Task: estimate the DFT (PBEsol) result for orthorhombic Ag-Ni-Sn compound AgNi₂Sn in Pmm2, No. 25.
Answer: volume per atom 14.3 Å³ per atom

Q: What does WC give for trigonal ordered Sn₀.₁₂₅Ge₀.₁₂₅Si₀.₇₅ in P3m1, No. 156 (2 + 2 superlattice)?
A: The volume per atom is 22.3 Å³ per atom.

Task: estimate the DFT (PBEsol) result for orthorhombic Cu₃TeSe in Pmm2, No. 25 (3 + 3 superlattice).
Answer: volume per atom 17.4 Å³ per atom

Q: What does MACE-MPA-0 (machine-learned potential) give for orthorhombic ordered PbSnSTe₀.₅Se₀.₅ in Pmm2, No. 25 (1 + 1 superlattice)?
A: The volume per atom is 30.1 Å³ per atom.

Q: What does DFT (r2SCAN) give for monoclinic Ta₂HfNbV₂C₄ in Pm, No. 6 (1 + 1 superlattice)?
A: The volume per atom is 12.2 Å³ per atom.

Task: estimate the MACE-MPA-0 (machine-learned potential) result for rhombohedral ordered KTa₀.₅Nb₀.₅O₃ in R3̄m, No. 166 (2 + 2 superlattice).
Answer: volume per atom 13.2 Å³ per atom

Q: What does DFT (PBEsol) give for monoclinic ordered In₀.₇₅Al₀.₂₅P in Cm, No. 8?
A: The volume per atom is 24.0 Å³ per atom.

Q: What does DFT (PBEsol) give for Sn2SSe in P4/mmm?
A: The volume per atom is 26.2 Å³ per atom.

Q: What does MEAM (force field) give for Ni in Fm-3m?
A: The volume per atom is 10.9 Å³ per atom.
In the lab, Ni (Fm-3m) shows a volume of 10.94 Å³/atom (293 K, diffraction).

Q: What does DFT (r2SCAN) give for trigonal ordered Ba₀.₅Sr₀.₅MnO₃ in P3̄m1, No. 164 (2 + 2 superlattice) (remark: not the ground state)?
A: The volume per atom is 13.1 Å³ per atom.

Q: What does DFT (r2SCAN) give for trigonal Pd-Cu-Sn-Bi compound PdCuSnBi in P3m1, No. 156?
A: The volume per atom is 20.8 Å³ per atom.

Q: What does PET-OMat-S (machine-learned potential) give for hexagonal manganese copper cobalt germanide Mn₂CuCoGe₂ in P6̄m2, No. 187?
A: The volume per atom is 12.8 Å³ per atom.